| Compound | Symmetry | Case | observed | Functional | Remark | Result |
|---|---|---|---|---|---|---|
| ZrTi3Ni4Ge4 | P-43m | - | - | HSE06 hybrid DFT | - | atomic volume 15 Å³ per atom |
| Ti3AuH3 | #223 | Bi atom occupying a Ti lattice site, 1 in every 12 substituted | - | MS0 | doubtful: it includes the strain energy of another functional's geometry | substitutional energy 3.2 eV |
| TaNb9 | #123 | (110) surface plane, film 4.6 angstroms in thickness | - | HSE06 hybrid DFT | - | work function Φ 4.5 eV |
| MnIn2GeO6 | #146 | - | - | DFT-LDA | - | computed largest energy gap near the Fermi level 0.773 eV; computed energy separation between the highest filled and lowest empty states 0.000 eV |
| BiAlTe3 | P21/m | (010) surface, 12.4 Å film | - | r2SCAN meta-GGA | - | electron affinity (EA) 4.1 eV |
| YHBrI | #187 | - | - | r2SCAN+D3(BJ) | - | length of lattice vector a 3.905 angstrom; lattice parameter c 14.76 angstrom |
| Hf3GeCN | P-3m1 | - | - | DFT-LDA | - | D(E) averaged from about 0.4 eV below to about 0.4 eV above E_F 0.317 states/eV per atom |
| Li2TaNbO6 | Pmm2 | S substituting for O (next to 1 Nb), 1 in 18 | - | HSE12s | - | computed largest energy gap near the Fermi level 2.520 eV; computed energy separation between the highest filled and lowest empty states 2.520 eV |
| Cs2AgAuCl2F4 | #69 | - | - | OFR2 | doubtful: it includes the strain energy of another functional's geometry | mixing enthalpy with respect to I4/mmm Cs2AgAuF6 and I4/mmm Cs2AgAuCl6 34.11 meV/atom |
| SrCO3 | #11 | (010) surface plane, film 7.6 angstroms in thickness | - | DFT (PBEsol) | - | surface energy σ 0.7 J/m² |
| HfZrIr3W | R3m | - | - | RPA@r2SCAN | - | formation enthalpy -0.6 eV/atom |
| CoPtNiSi3 | #160 | (11-20) surface plane, film 7.4 angstroms in thickness | - | optB88-vdW | doubtful: it includes the strain energy of another functional's geometry | surface energy σ 1.7 J/m² |
| Cu2ZnSiS4 | Pmn21 | - | - | DFT-LDA | doubtful: it includes the strain energy of another functional's geometry | formation enthalpy -0.7 eV/atom |
| B2 CaCd | Pm-3m | - | - | HISS | - | D(E) averaged from about 0.4 eV below to about 0.4 eV above E_F 0.558 states/eV per atom |
| Hf3Te | I-4 | (110) surface, 7.9 Å film | - | HSE06 hybrid DFT | - | work function Φ 3.8 eV |
| Y5CuTe4 | #87 | (110) surface plane, film 20.1 angstroms in thickness | - | vdW-DF3-opt1 | - | work function Φ 3.7 eV |
| Zr3RuFe2 | #123 | (101) surface plane, film 12.0 angstroms in thickness | - | HSE06 hybrid DFT | doubtful: it includes the strain energy of another functional's geometry | surface energy σ 2.4 J/m² |
| GaSH | #1 | - | - | LMBJ | - | computed largest energy gap near the Fermi level 3.031 eV; computed energy separation between the highest filled and lowest empty states 3.031 eV |
| Ni6AgS8 | R-3 | neutral S vacancy (next to 4 Ni), 30-atom cell, from the pure elements | - | r2SCAN meta-GGA | - | E_form 0.9 eV |
| MgZn5O6 | #12 | (100) surface plane, film 6.4 angstroms in thickness | - | HSE06 hybrid DFT | - | surface energy σ 0.7 J/m² |
| Au2Al | #141 | - | - | r2SCAN meta-GGA | - | length of lattice vector a 2.997 angstrom; lattice parameter c 23.02 angstrom |
| Ca2LaRh | #63 | Ru atom occupying a Rh lattice site, 1 in every 6 substituted | - | r2SCAN meta-GGA | - | D(E) averaged from about 0.4 eV below to about 0.4 eV above E_F 0.709 states/eV per atom |
| SnO2 | #62 | - | SnO2 (cassiterite, P42/mnm): formation enthalpy = -577.63 kJ/mol (298 K) | HSE06 hybrid DFT | - | formation enthalpy -1.6 eV/atom |
| Cu3Sc3SiSe8 | #81 | - | - | DFT (PBEsol) | - | formation enthalpy -0.8 eV/atom |
| ScAg3Zn2 | P63/mmc | Hf substituting for Sc, 1 in 6 | - | r2SCAN meta-GGA | - | substitutional energy 0.9 eV |
| SrPt3Si2 | P63/mmc | Ir substituting for Pt (7-fold site), 1 in 18 | - | r2SCAN meta-GGA | doubtful | D(E) averaged from about 0.4 eV below to about 0.4 eV above E_F 0.406 states/eV per atom |
| Au2Ag3In2 | C2/m | - | - | r2SCAN meta-GGA | - | D(E) averaged from about 0.4 eV below to about 0.4 eV above E_F 0.262 states/eV per atom |
| Ti5VC3N3 | #6 | neutral C vacancy (next to 5 Ti and 1 V), 24-atom host supercell | - | OFR2 | - | D(E) averaged from about 0.4 eV below to about 0.4 eV above E_F 0.433 states/eV per atom |
| Au4GeSb3 | #221 | Ni atom occupying an Au lattice site (next to 6 Sb), 1 in every 16 substituted | - | r2SCAN meta-GGA | - | length of lattice vector a 5.611 angstrom; mean dopant–neighbour distance over the 6 closest atoms 2.531 angstrom; change in average atomic volume -1.222 % |
| CaF2-type UN2 | - | - | volume = 12.48 Å³/atom (diffraction) | TM | - | atomic volume 12 Å³ per atom |
| Li2HfBr6 | #162 | 2D slab, number of layers: 2 | - | rev-vdW-DF2 | - | ionization energy 7.4 eV |
| Ta2Ni5 | C2/c | neutral Ta interstitial, 28-atom cell, Ni-rich | - | MACE-MPA-0 (machine-learned potential) | - | E_form 6.2 eV |